Computed values

Formula, Symmetry, System, Theory, Remark, Result, expt.
La3MnGaSe7, "P63, no. 173", "P replacing Se (site 2 of 3), 1 of 28 replaced", DFT (LDA), not the ground state, calculated maximum gap around the Fermi energy 0.459 eV; calculated occupied-unoccupied gap 0.000 eV, -
NaBH3, "P-1, no. 2", "neutral H vacancy (site 3 of 3), supercell size: 60 atoms", HSE12s, -, calculated maximum gap around the Fermi energy 2.425 eV; calculated occupied-unoccupied gap 2.425 eV; cell spin magnetic moment 1 μB; largest local magnetic moment (spin contribution) 0.111 μB, -
Li4NpO5, "I4/m, no. 87", "neutral interstitial H, supercell size: 30 atoms", PBEsol+U, doubtful, calculated maximum gap around the Fermi energy 1.864 eV, -
WCl3Br, "C2/m, no. 12", "I replacing Cl (2-fold site), dopant: I, 16.7%", CAM-B3LYP, doubtful, calculated maximum gap around the Fermi energy 3.794 eV, -
Cd8S2Se5Te, "Cm, no. 8", "N replacing S (site 2 of 2), 1 of 4 replaced", r²SCAN+rVV10, -, calculated maximum gap around the Fermi energy 0.767 eV; calculated occupied-unoccupied gap 0.000 eV, -
Sb4O5Br2, "P21/c, no. 14", "Pb replacing Sb (4-fold site), dopant: Pb, 6.25%", DFT-HSE06, doubtful: the cell isn't fully relaxed, calculated maximum gap around the Fermi energy 3.229 eV; calculated occupied-unoccupied gap 0.000 eV, "undoped Sb4O5Br2 (P21/c): band gap = 3.4 eV (powder, UV-vis absorption edge)"
In3Ga3AlSb7, "Cm, no. 8", "Sn replacing In (site 2 of 3), 1 of 9 replaced", r²SCAN+rVV10, -, calculated maximum gap around the Fermi energy 0.309 eV; calculated occupied-unoccupied gap 0.000 eV, -
CsCaMnCl6, "C2, no. 5", "O replacing Cl (site 1 of 3), 1 of 18 replaced", PBE0-1/3, doubtful, calculated maximum gap around the Fermi energy 3.312 eV, -
Li2MgZrSe4, "P2/m, no. 10", -, DFT-r2SCAN, -, calculated maximum gap around the Fermi energy 0.868 eV; calculated occupied-unoccupied gap 0.868 eV, -
ZrNb3O6, "R-3, no. 148", "Ta replacing Nb, 1 of 12 replaced", DFT-HSE06, -, calculated maximum gap around the Fermi energy 1.930 eV; calculated occupied-unoccupied gap 1.930 eV, -
C40 CrSi2, "P6222, no. 180", "vanadium replacing Si, 1 of 18 replaced", DFT-HSE06, -, calculated maximum gap around the Fermi energy 0.355 eV; calculated occupied-unoccupied gap 0.355 eV; cell spin magnetic moment 1 μB; largest local magnetic moment (spin contribution) 1.062 μB, undoped CrSi2 (P6222): band gap = 0.3 eV (approximate value)
Na2TlInS4, "P2/m, no. 10", -, DFT-HSE06, -, calculated maximum gap around the Fermi energy 1.517 eV; calculated occupied-unoccupied gap 1.517 eV, -
BaZrO3, I4/mcm, "Hf substituting for Zr, 1 in 8", MS-PBEl, -, calculated maximum gap around the Fermi energy 3.589 eV; calculated occupied-unoccupied gap 3.589 eV, "undoped BaZrO3 (perovskite, Pm-3m): band gap = 5.0 eV (powder, optical spectroscopy)"
La2YLu3O9, P3m1, "neutral Y vacancy, 60-atom cell", DFT-r2SCAN, -, calculated maximum gap around the Fermi energy 4.080 eV; calculated occupied-unoccupied gap 0.000 eV, -
Ge5SSe3Te, "R3m, no. 160", "Sn replacing Ge (next to 3 S), 1 of 20 replaced", DFT-HSE06, -, calculated maximum gap around the Fermi energy 0.517 eV; calculated occupied-unoccupied gap 0.517 eV, -
In8P6AsSb, "Pm, no. 6", -, DFT-HSE06, -, calculated maximum gap around the Fermi energy 0.483 eV; calculated occupied-unoccupied gap 0.483 eV, -
SnGeSeTe, "Pm, no. 6", "neutral Se-on-Te antisite, supercell size: 32 atoms", HISS, -, calculated maximum gap around the Fermi energy 0.231 eV; calculated occupied-unoccupied gap 0.231 eV, -
YSc2In3N6, "Pmm2, no. 25", "Ge replacing In (site 1 of 3), 1 of 6 replaced", r²SCAN+SOC, -, calculated maximum gap around the Fermi energy 1.127 eV; calculated occupied-unoccupied gap 0.000 eV, -
Rb4K2Fe2O5, "Cm, no. 8", -, r²SCAN+rVV10, -, calculated maximum gap around the Fermi energy 1.920 eV; calculated occupied-unoccupied gap 1.920 eV, -
Ga8P7As, P3m1, "Al substituting for Ga (site 6 of 8), 1 in 24", DFT-r2SCAN, -, calculated maximum gap around the Fermi energy 1.435 eV; calculated occupied-unoccupied gap 1.435 eV, -
Zn2Sn2As3Sb, "C2, no. 5", "Hg replacing Zn, 1 of 8 replaced", HISS, -, calculated maximum gap around the Fermi energy 0.735 eV; calculated occupied-unoccupied gap 0.735 eV, -
KRbU2O6, "Fm-3m, no. 225", -, HSEsol, doubtful, calculated maximum gap around the Fermi energy 3.283 eV, -
Cs2RbAsF6, "Fm-3m, no. 225", -, DFT-PBEsol, -, calculated maximum gap around the Fermi energy 4.411 eV; calculated occupied-unoccupied gap 4.411 eV, -
CaTi2O4-type MgAl2O4, -, "Fe replacing Mg, 1 of 6 replaced", DFT-HSE06, doubtful, calculated maximum gap around the Fermi energy 3.942 eV, -